## ZrGa2PbO6 (R32)
PBEsol results
effective mass of electrons: 0.73 m₀

## Ti2ZrBa3O9 (P4/mmm)
PBEsol results
a-axis lattice constant: 4.057 Å
c lattice constant: 12.07 Å
density ρ: 6.207 g/cm³
nearest-neighbor distance averaged over all atoms: 2.156 Å
shortest center-to-vertex distance in the Ba coordination polyhedron: 2.807 Å
longest Ba bond length in the first coordination shell: 2.942 Å

## Hg2LaMg (Fm-3m), +1% uniaxial strain along [110]
PBEsol results
DOS within ~0.2 eV of EF: 0.500 states/eV per atom
average electron speed at the Fermi level: 7.112 10⁵ m/s

## MgCo6Ga6 (P6/mmm)
LDA results
remark: doubtful
total magnetic moment per atom: 0.22 μB/atom

## SiGe5N8 (Pm), +1.5% biaxial strain in the (001) plane
r2SCAN results
strain energy: 6.013 meV/atom
average in-plane stress (tensile positive): 5.518 GPa

## Ga5InAs6 (P3m1)
MACE-MPA-0+D3(BJ) (machine-learned potential) results
E_form: -0.28 eV/atom

## lead scandium niobate (Pb2ScNbO6) (Pmm2)
rev-vdW-DF2 results
calculated Eg: 2.41 eV
lab value: Pb2ScNbO6 (alloy, Pm-3m): band gap 3.2 eV (optical absorption edge)

## Al3GaSc2N6 (Cm), +0.5% uniaxial strain along [100]
PBEsol results
effective mass of electrons: 0.43 m₀